Calculated properties

CSi2O6 in C2 by RPBE (remark: doubtful: it includes the strain energy of another functional's geometry) -> formation energy -1.85 eV per atom
SrSbO3 in Pm-3m by LDA -> DOS near EF (about ±0.2 eV) 0.146 states/eV per atom
delafossite AlCuO2 in R-3m by r2SCAN -> calculated min. direct gap 2.858 eV
ordered GaP0.5As0.5 in P3m1, -1.5% biaxial strain parallel to (0001) by GLLB-SC -> calculated bandgap energy 1.68 eV; vs measured: unstrained GaP0.5As0.5 (alloy, F-43m): band gap 2.05 eV
NbYO4 in P21 by PBE -> volume per atom 12.3 Å^3/atom; vs measured: NbYO4 (C2/c): volume 12.22 Å³/atom (diffraction)
α-SnCsBr3 by r2SCAN -> calculated min. direct gap 0.686 eV
AlW4C3 in P63/mmc by LDA (remark: doubtful: it includes the strain energy of another functional's geometry) -> formation energy 0.11 eV per atom
In6WO12 in R-3, +3% biaxial strain in the (0001) plane by PET-OMat-S+D3(BJ) (machine-learned potential) -> E(ε) − E(0) 15.60 meV atom⁻¹, average in-plane stress (σxx + σyy)/2 (tensile > 0) 6.235 GPa